HSE06 run on Cd2Bi2Se5 [P-3m1] finished: calculated lowest direct bandgap = 0.897 eV
PBEsol run on simple cubic silicon, at a pressure of 10 GPa finished: K_0 = 150 GPa [measured: Si (diamond, Fd-3m) at ambient pressure: bulk modulus = 98 GPa]
optB88-vdW run on S3O4 [Pmmm] (remark: doubtful) finished: N(E) within ~0.4 eV of E_F = 0.445 states/eV per atom
revTPSS run on HfW2CN2 [P3m1], at a pressure of 12 GPa finished: N(E) within ~0.2 eV of E_F = 0.405 states/eV per atom
PBE run on NbTi3Si4 [Pmmm] (remark: doubtful: it includes the strain energy of another functional's geometry) finished: formation energy per atom = -0.46 eV per atom
MACE-MPA-0 (machine-learned potential) run on Co2IrPd2Si5 [P4mm], at a pressure of 6 GPa (remark: doubtful: it relaxed to a cell whose proportions differ from the given one's by over 8%) finished: V/N = 12.2 Å3/atom
PW91 run on gold(I) bromide (AuBr), nanosheet finished: VBM depth below vacuum = 5.47 eV
HSEsol run on gallium selenide (GaSe), nanosheet, +0.8% uniaxial strain along the shortest lattice vector finished: calculated lowest direct bandgap = 3.021 eV
PBEsol run on rock-salt strontium selenide [Fm-3m], -2.4% strain applied along the [001] axis finished: ε(0) = 11.3 [measured: unstrained SrSe (Fm-3m): static permittivity = 8.5]
GLLB-SC run on ZnPbO2 [P4mm], -3% strain applied along the [100] axis (remark: doubtful) finished: hole effective mass m_h* harmonically averaged over directions = 0.818 m_e
PET-MAD-S 1.6 (machine-learned potential) run on potassium tetrafluoroscandate (KScF4) [I-4m2] (remark: without LO-TO splitting) finished: top zone-centre optical mode = 581 cm⁻¹
PBE+D3(BJ) run on NbW3S8 [Pmm2], +2.4% strain applied along the [001] axis finished: a = 3.176 Å, b = 11.95 Å, c-axis lattice parameter = 5.666 Å, mass density = 6.957 g/cm3, average nearest-neighbor distance = 2.416 Å, shortest S–X distance (X in the first shell) = 2.411 Å
LDA run on Co2CrGa [Fm-3m] finished: V/N = 11.0 Å3/atom [measured: volume = 12.23 Å³/atom (diffraction)]
rev-vdW-DF2 run on AlB3N3P [Imm2], at a pressure of 6 GPa finished: a = 5.686 Å, b = 5.868 Å, c-axis lattice parameter = 4.924 Å, mass density = 2.677 g/cm3, average nearest-neighbor distance = 1.541 Å, shortest N–X distance (X in the first shell) = 1.438 Å
PBE0@PBE run on niobium(V) oxide (Nb2O5) [Cmmm] finished: calculated lowest direct bandgap = 4.688 eV [measured: Nb2O5 (orthorhombic, Pbam): band gap = 3.5 eV]
PBE run on HfSnTe4 [I-4], (001)-plane biaxial strain: +2.4%, cell clamped out of plane finished: hole effective mass m_h* harmonically averaged over directions = 0.593 m_e, strain energy E_s = 1.488 meV per atom, average in-plane stress (σ_xx + σ_yy)/2 (tensile > 0) = 0.283 GPa